Calculated properties

According to DD-RSH-CAM, YTeF [P-6m2] has a theoretical E_gap of 1.5 eV. At the HSE06 level, trigonal Sn2Sc6N [P-3m1] shows a theoretical E_gap of 0.0 eV. At the HSE06 level, monoclinic PbCa2I6 [C2/m] shows a theoretical E_gap of 3.7 eV. According to HSE06, monoclinic Zr3HfNa2N6 [Cm] has a theoretical E_gap of 2.8 eV. According to LDA, In3AlAs2Bi2 [Fmm2] (on the lattice of In3AlAs2Sb2) has a theoretical E_gap of 0.0 eV. According to HSE06, orthorhombic Ru2Ti [Cmcm] has a theoretical E_gap of 0.0 eV. At the DD-RSH-CAM level, tetragonal CdLaAsO [P4/nmm] shows a theoretical E_gap of 2.0 eV. At the MS2 level, hexagonal Ba2Zn2GeSn [P-6m2] shows a theoretical E_gap of 0.0 eV. According to HSE06, trigonal AlIn2N2P [P3m1] has a theoretical E_gap of 0.0 eV. According to r²SCAN+D3(BJ), orthorhombic CuSiSO2 [Pmc21] (at 1 GPa) has a theoretical E_gap of 0.0 eV. According to LDA (VWN), tetragonal SnGaMn [I4mm] (+1.5% biaxial strain in the (001) plane, other dimensions held) has a theoretical E_gap of 0.0 eV. According to SCAN, tetragonal CuTa [P4/nmm] has a theoretical E_gap of 0.0 eV. According to HSE06@PBE, KAsF6 [R-3] has a theoretical E_gap of 7.7 eV. According to evGW0@r²SCAN, tetragonal AlAgMgCaS4 [I-4] has a theoretical E_gap of 3.9 eV. According to HSE06, orthorhombic Cd3MgBa2Ge4 [C222] (+1% biaxial strain in the (001) plane) has a theoretical E_gap of 0.0 eV. At the DD-RSH-CAM+SOC level, trigonal NiSrTeO6 [P312] (+3.6% biaxial strain in the (0001) plane, other dimensions held) shows a theoretical E_gap of 4.2 eV. In the lab, unstrained GaCuO2 (R-3m) shows a band gap of 2.55 eV (powder, optical absorption). According to HSE06, alpha-GaCuO2 (-0.5% biaxial strain in the (10-10) plane) has a theoretical E_gap of 2.5 eV. At the r²SCAN level, tetragonal Ni2Zr2GeSi [P4mm] shows a theoretical E_gap of 0.0 eV. According to DD-RSH-CAM, Mg2ZnCdPt2O8 [Imm2] (+1% uniaxial strain along [010]) has a theoretical E_gap of 4.0 eV. At the HLE17 level, Na3TeO3F3 [R3] (at 6 GPa) shows a theoretical E_gap of 3.4 eV. At the PBEsol0 level, Cd4Hg2S4TeSe [P1] (+3% biaxial strain in the (001) plane) shows a theoretical E_gap of 1.5 eV. At the M06-SX level, trigonal PtLaI [P-3m1] shows a theoretical E_gap of 1.4 eV. According to HSE06, YPt6B2 [P6/mmm] (on the lattice of CaPt6B2) has a theoretical E_gap of 0.0 eV. According to r²SCAN0, trigonal Zn2BeS3 [P3m1] has a theoretical E_gap of 5.0 eV.